DFT results

At the PBEsol level, a neutral missing Ge atom in monoclinic Si₂GeO₆ in No. 5 (36-atom simulation cell) shows a calculated widest gap near the Fermi level of 3.295 eV and a calculated gap between filled and empty levels of 0.279 eV.

At the LDA level, a sheet of YOI in P4/nmm (3 layers) shows an ionization potential of 6.4 eV.

According to PBEsol, fluorite-type ScH₂ in No. 225 has a volume of 9 Å³ per atom. Measurements on it find a volume of 9.12 Å³/atom (diffraction).

According to PBE, Ge substituting for As in Ga3AsSb2 in P3m1 (1 in 4) has a lattice constant a of 4.285 Å, a lattice constant c of 10.54 Å, a mean distance from the doped site to its 4 nearest neighbours of 2.510 Å and a change in volume per atom of -0.128 %.

At the PET-OMAD-S (machine-learned potential) level, ZrTiSn3Se10 in Cm (remark: doubtful: it includes the strain energy of another functional's geometry) shows an energy of formation of -0.7 eV per atom.

According to PBE+D3(BJ), rhombohedral InGaSe₂ in No. 160 has a lattice constant a of 3.901 Å, a lattice constant c of 24.35 Å, a density of 5.316 g/cm³, a mean distance to the nearest neighbour of 2.573 Å and a mean spacing of the layers of 8.116 Å.

According to PBE, the (100) surface of VNbO4 in Imm2 (4.0 Å film) has a mean distance to the nearest neighbour of 1.843 Å, a distance between the film's outermost nuclei of 2.399 Å and a shortest distance between two atoms of 1.825 Å.

According to PBE, CaC2-type BaO₂(001) surface (d_slab = 3.4 Å) has an ionization potential of 4.2 eV.